Calculated properties

- Y3Fe5O12 (Ia-3d): r²SCAN+U unit cell dimension a 12.394 Å; vs observed: a = 12.37 Å (garnet)
- rock-salt TaC (Fm-3m): r²SCAN single-crystal elastic constant C33 753 GPa, single-crystal elastic constant C44 191 GPa, single-crystal elastic constant C66 191 GPa; vs observed: C44 153 GPa (B1, single crystal, ultrasonics)
- α-Cr2O3: r²SCAN+D3 shear modulus of a randomly oriented polycrystal 119 GPa, effective isotropic Young modulus Y 305 GPa, orientation-averaged Poisson's ratio 0.286, single-crystal elastic constant C11 370 GPa, single-crystal elastic constant C12 155 GPa, single-crystal elastic constant C13 183 GPa; vs observed: shear modulus 123.2 GPa (α-Al2O3 type (trigonal), single crystal, 293 K, Hill average, ultrasonic pulse), Young's modulus 314 GPa (experimental value quoted through Pina et al.), Poisson's ratio 0.266 (isotropic average of measured elastic constants), C11 374 GPa (eskolaite, 298 K), C12 148 GPa (single crystal), C13 175 GPa (eskolaite, 298 K)
- C1 Re2 (P63/mmc): r²SCAN single-crystal elastic constant C33 1002 GPa, single-crystal elastic constant C44 267 GPa
- Ba6BiB3S12 (P21/c), on the r2SCAN+rVV10 structure: G0W0 and the Bethe-Salpeter equation, for the lowest exciton, which may be dark or indirect theoretical optical band gap 3.43 eV
- tetragonal TlSe (I4/mcm): BLYP unit cell dimension a 8.626 Å, c 7.383 Å; vs observed: a = 8.04, c = 7.01 Å (TlSe type)
- Ba2 Co1 O6 W1 (Fm-3m): BLYP unit cell dimension a 8.268 Å; vs observed: a = 8.103 Å (diffraction)
- Mo (Im-3m): r²SCAN+rVV10 bulk elastic modulus 279 GPa; vs observed: bulk modulus 272.5 GPa (298 K, isothermal)
- H2 Mg7 O16 Si4 (C2): rev-vdW-DF2 shear modulus of a randomly oriented polycrystal 89.5 GPa, effective isotropic Young modulus Y 221 GPa, orientation-averaged Poisson's ratio 0.232
- orthorhombic MoO3: HSEsol theoretical direct gap Eg^dir 4.25 eV; vs observed: MoO3 (orthorhombic alpha-MoO3, Pnma): smallest direct gap 3.2 eV (nanostructure, diffuse reflectance spectroscopy)
- C15 LaPt2 (Fd-3m): RPBE unit cell dimension a 7.919 Å; vs observed: a = 7.755 Å (diffraction)
- sulvanite-type Cu3NbSe4: PBE0 theoretical band-gap energy 2.96 eV; vs observed: band gap 2.17 eV (powder, diffuse reflectance edge)
- C15 NdIr2: revPBE average volume per atom 19.2 Å3/atom; vs observed: volume 18.33 Å³/atom (diffraction)
- α-KHF2: GGA-PBEsol average volume per atom 13.4 Å3/atom; vs observed: volume 13.68 Å³/atom (diffraction)
- rhombohedral Bi2Te3: HSEsol (remark: without LO-TO splitting) highest Γ-point phonon frequency 149 cm⁻¹; vs observed: highest zone-centre phonon 137.6 cm⁻¹ (4 K, Raman scattering)
- K2ZnSn2Se6 (P4/ncc): vdW-DF-cx average volume per atom 29.4 Å3/atom; vs observed: volume 29.55 Å³/atom (293 K, diffraction)
- altaite (PbTe): vdW-DF-cx (remark: without LO-TO splitting) highest Γ-point phonon frequency 46 cm⁻¹; vs observed: highest zone-centre phonon 31.69 cm⁻¹ (300 K, zone-centre TO phonon)
- Cl1 Cr1 O1 (Pmmn), r2SCAN+U+rVV10 relaxed structure: HISS theoretical band-gap energy 4.44 eV; vs observed: band gap 3.2 eV
- α-Li3BO3, lattice parameters and atomic positions from r2SCAN+rVV10: r²SCAN electronic dielectric constant 2.54
- monoclinic KLuW2O8: LAK unit cell dimension a 10.720 Å, cell length b 10.266 Å, c 7.601 Å, β angle 131.16 degrees; vs observed: a = 10.576, b = 10.214, c = 7.487 Å (single crystal, single-crystal X-ray diffraction, on the paper's own axes)
- Al1 C3 Ta4 (P63/mmc): revPBE (remark: without LO-TO splitting) highest Γ-point phonon frequency 696 cm⁻¹; vs observed: highest zone-centre phonon 685 cm⁻¹ (α, highest Raman-active mode, E1g, Raman spectroscopy)
- Th3P4-type Zr3N4: BLYP average volume per atom 11.8 Å3/atom; vs observed: volume 10.94 Å³/atom (diffraction)
- Cu1 Ge1 La3 Se7 (P63): RPBE average volume per atom 27.2 Å3/atom; vs observed: volume 25.46 Å³/atom (diffraction)
- sillenite Bi12TiO20, r2SCAN-optimized structure: G0W0 from PBE theoretical direct gap Eg^dir 3.91 eV
- spinel ZnCr2Se4: GGA-PBE enthalpy of formation -0.59 eV/atom
- Bi7 F11 O5 (C2): GGA-PBEsol unit cell dimension a 13.430 Å, cell length b 5.557 Å, c 9.162 Å, β angle 95.73 degrees; vs observed: a = 13.524, b = 5.529, c = 9.189 Å (293 K, powder X-ray diffraction, on the paper's own axes)
- H1 Li1 O1 (P4/nmm): r²SCAN unit cell dimension a 3.518 Å; vs observed: a = 3.546, c = 4.334 Å (diffraction)
- Cl1 K1 O4 (Pnma), lattice parameters and atomic positions from r2SCAN+rVV10: r²SCAN electronic dielectric constant 2.25
- La3 Si2 (P4/mbm): rVV10 magnetic moment 0.06 μB/atom
- CaMg2Bi2 (P-3m1): r²SCAN+D3 unit cell dimension a 4.720 Å, c 7.628 Å; vs observed: a = 4.724, c = 7.651 Å (173 K, diffraction)
- scheelite-type SrMoO4: DFT-LDA theoretical band-gap energy 3.71 eV
- CdSb-type ZnSb, r2SCAN-optimized structure: G0W0 from PBE theoretical direct gap Eg^dir 0.67 eV